{"compound": "Ta3Nb5Au2", "space_group": "Amm2", "system": "at 4 GPa", "method": "GGA-PBEsol", "min. optical phonon freq. at Γ (imag. as negative) [cm-1]": 38.73}
{"compound": "Cs₂KBr₃", "space_group": "P3̄m1, no. 164", "method": "r²SCAN", "remark": "doubtful", "hole effective mass (harmonic mean over directions) [m_e]": 1.757}
{"compound": "K2HfCl2Br4", "space_group": "C2/m", "method": "GGA-PBEsol", "volume per atom [Å³/atom]": 31}
{"compound": "KRb2VO4", "space_group": "I-42m", "system": "at 2.5 GPa", "method": "GGA-PBEsol", "remark": "without LO-TO splitting", "top zone-centre optical mode [cm-1]": 825}
{"compound": "RuGa₂", "space_group": "Fddd, no. 70", "system": "at 9 GPa", "method": "HSE", "theoretical energy band gap [eV]": 0.6, "expt.": "RuGa2 (Fddd) at ambient pressure: optical gap 0.85 eV (300 K, direct)"}
{"compound": "Sn3Pb2Si3", "space_group": "P3m1", "system": "on the lattice of Sn3Ge2Si3", "method": "HSE", "theoretical energy band gap [eV]": 0.0}
{"compound": "B₃PAsSb", "space_group": "P3m1, no. 156", "method": "WC", "remark": "doubtful: it includes the strain energy of another functional's geometry", "formation energy [eV atom⁻¹]": 0.1}
{"compound": "Cs2CaSe2", "space_group": "Ibam", "method": "PET-OMAD-S (machine-learned potential)", "formation energy [eV atom⁻¹]": -1.4}
{"compound": "LaNi₂P₂", "space_group": "I4/mmm, no. 139", "system": "-1% biaxial strain in the (001) plane", "method": "HSE", "theoretical energy band gap [eV]": 0.0, "expt.": "unstrained LaNi2P2 (I4/mmm): band gap 0 eV (a metal, no gap)"}
{"compound": "SrPdAl₃", "space_group": "Fmm2, no. 42", "method": "SCAN+rVV10", "near-Fermi-level density of states (DOS, window half-width ≈ 0.4 eV) [states/eV per atom]": 0.430}
{"compound": "Pb₂CdSnSe₄", "space_group": "R3m, no. 160", "system": "+1.6% uniaxial strain along [0001]", "method": "GGA-PBEsol", "min. optical phonon freq. at Γ (imag. as negative) [cm-1]": 43.30}
{"compound": "TiNi₂P₂", "space_group": "I4/mmm, no. 139", "method": "GGA-PBEsol", "remark": "without LO-TO splitting", "top zone-centre optical mode [cm-1]": 546}
{"compound": "MgYPdAu", "space_group": "F4̄3m, no. 216", "method": "SG4", "formation energy [eV atom⁻¹]": -0.7}
{"compound": "TiVMo₂N₂", "space_group": "Imm2, no. 44", "method": "r2SCAN+SOC", "near-Fermi-level density of states (DOS, window half-width ≈ 0.2 eV) [states/eV per atom]": 0.493}
{"compound": "Mg₂Cd₃S₅", "space_group": "R3m, no. 160", "system": "+1.5% biaxial strain in the (0001) plane, other dimensions held", "method": "MN15", "theoretical minimum vertical band gap [eV]": 3.943}
{"compound": "RbMg₄As₃", "space_group": "P4/mmm, no. 123", "method": "GGA-PBEsol", "remark": "doubtful", "mean clamped-ion dielectric constant": 7.830, "direction-averaged lattice contribution to the thermal conductivity at room temperature [W/(m K)]": 1.853, "lattice thermal conductivity perpendicular to the c axis at room temperature [W/(m K)]": 2.555, "lattice thermal conductivity parallel to c (300 K) [W/(m K)]": 0.448, "lattice thermal conductivity (κxx + κyy + κzz)/3 at room temperature with one isotope per element [W/(m K)]": 1.908, "long-wavelength index of refraction (isotropic average)": 2.798}
{"compound": "Ba₂Ti₃MnAs₄O₂", "space_group": "Fmmm, no. 69", "method": "GGA-PBEsol", "energy relative to the composition-weighted average of BaTi₂As₂O and BaMn₂As₂O in their P4/mmm forms [meV atom⁻¹]": -12.29, "Voigt-Reuss-Hill Poisson ratio ν_VRH": 0.272, "longitudinal wave speed cL in a polycrystal [km/s]": 4.759, "transverse acoustic velocity vT in polycrystalline form [km/s]": 2.663, "Debye temperature ΘD from the average sound velocity [K]": 331.2}
{"compound": "MgB₂GeN₄", "space_group": "I4̄2m, no. 121", "method": "HISS", "theoretical minimum vertical band gap [eV]": 5.273}
{"compound": "Al3PSb2", "space_group": "I-4m2", "system": "+0.5% biaxial strain in the (110) plane", "method": "HSE", "theoretical energy band gap [eV]": 1.4}
{"compound": "ZnBiP", "space_group": "I2₁2₁2₁, no. 24", "method": "GGA-PBEsol", "volume per atom [Å³/atom]": 23}
{"compound": "SrBi₂O₄", "space_group": "C2/m, no. 12", "system": "+1% uniaxial strain along [001]", "method": "PET-MAD-S 1.6+D3(BJ) (machine-learned potential)", "volume per atom [Å³/atom]": 18}
{"compound": "AgCuSi", "space_group": "P-6m2", "method": "HSE", "min. optical phonon freq. at Γ (imag. as negative) [cm-1]": 61.25}
{"compound": "Ca₂CdO₃", "space_group": "Immm, no. 71", "method": "DFT-LDA", "conduction-band effective mass [m_e]": 0.49}
{"compound": "Mg2CdZn2S5", "space_group": "R3m", "method": "SCAN", "remark": "doubtful: it includes the strain energy of another functional's geometry", "formation energy [eV atom⁻¹]": -1.2}
{"compound": "CdI2-type HfS₂", "method": "PBEsol on HSE06 bands+SOC", "μh in the basal plane at room temperature [cm²/Vs]": 9.369, "hole mobility along the c axis at room temperature [cm²/Vs]": 47.91, "hole mobility along the stress direction at room temperature [cm²/Vs]": 9.369, "average hole mobility perpendicular to the stress at room temperature [cm²/Vs]": 28.64}
{"compound": "Al₄As₃Sb", "space_group": "P4̄m2, no. 115", "method": "r²SCAN", "volume per atom [Å³/atom]": 24}
{"compound": "FeNi₂Te₃", "space_group": "R3̄c, no. 167", "method": "SevenNet-0 (machine-learned potential)", "volume per atom [Å³/atom]": 18}
{"compound": "Ir₂RhCu", "space_group": "P4mm, no. 99", "method": "r²SCAN", "basal-plane ρλ [10⁻¹⁶ Ω m²]": 6.458, "ρλ along the c-axis [10⁻¹⁶ Ω m²]": 8.849}
{"compound": "ReO3-type WO₃", "system": "+4.5% shear strain between [001] and [110]", "method": "HISS+SOC", "remark": "without LO-TO splitting", "top zone-centre optical mode [cm-1]": 631}
{"compound": "GaPO₄", "space_group": "I4̄, no. 82", "method": "GGA-PBEsol", "remark": "without LO-TO splitting", "top zone-centre optical mode [cm-1]": 1034}
{"compound": "CdZn2In2O6", "space_group": "R3m", "system": "at 10 GPa", "method": "r²SCAN", "theoretical energy band gap [eV]": 0.9}
{"compound": "MgTiCuZn", "space_group": "F4̄3m, no. 216", "system": "+2% biaxial strain in the (110) plane", "method": "GGA-PBEsol", "min. optical phonon freq. at Γ (imag. as negative) [cm-1]": 108.5}